DFT results

formula, symmetry, case, theory, remark, result, lab value
GeSb2Se4, -, "tellurium replacing selenium (TeSe) (site 4 of 4) in a sheet, 1 of 16 replaced", HSE06@PBE, "doubtful: the step to a band edge, which was taken from another method's bands, may not hold here", electron affinity 4.42 eV, -
Ba6N2BiAs, Fm-3m, -, DFT-PBEsol, -, volume 31.7 Å³/atom, -
MgAg2, C2/m, -, DFT (LDA), -, calculated band gap 0.00 eV, -
trigonal Te, P3121, "(0001) surface, 8.0 Å film", HSE03, -, calculated band gap 0.00 eV, bulk Te (P3121): band gap 0.33 eV (298 K)
HfSSe, C2/m, "atomically thin sheet, thickness of 2 layers", r2SCAN+rVV10, -, electron affinity 5.05 eV, -
Bi3SbS2Se4, Cm, -, r2SCAN+D3(BJ), -, volume 27.5 Å³/atom, -
FeB4, Pnnm, "(001) surface, 6.0 Å film", DFT (LDA), doubtful, density of states within about 0.2 eV of the Fermi level 0.481 states/eV per atom, -
AsPS3, P21/c, "sheet, 1 layer", PBE+D3(BJ), -, electron affinity 3.74 eV, -
gold(III) oxide (Au2O3), Fdd2, "(010) slab, 12.8 Å thick", DFT-PBEsol, -, electron affinity 6.32 eV, -
HfTiO4, I41md, "(110) surface, 4.7 Å film", PBEsol+U, doubtful: it includes the strain energy of another functional's geometry, surface energy 1.05 J/m2, -
BiSb5Se3Te6, Cm, "atomically thin sheet, thickness 1 layer", PBE+D3(BJ), -, formation energy -0.13 eV/atom, -
molybdenum tetraboride (MoB4), Immm, "(110) slab, 5.1 Å thick", DFT-PBE, -, density of states within about 0.2 eV of the Fermi level 0.402 states/eV per atom, -
WTiSi2, Imm2, "(100) slab, 9.3 Å thick", DFT-PBE, doubtful: it includes the strain energy of another functional's geometry, surface energy 2.12 J/m2, -
RbBiO2, C2/c, "(001) slab, 7.6 Å thick", hybrid DFT (HSE06), -, calculated band gap 3.09 eV, -
CoFe, Cmmm, -, SevenNet-l3i5 (machine-learned potential), -, volume 11.4 Å³/atom, CoFe (Pm-3m): volume 11.66 Å³/atom (diffraction)
Fe7Co5NiPt, Amm2, -, EAM (force field), -, shear modulus (Hill average) 68.36 GPa; Young's modulus (Hill average) 183.6 GPa; highest zone-centre vibration of the computed cell 316.7 cm⁻¹, -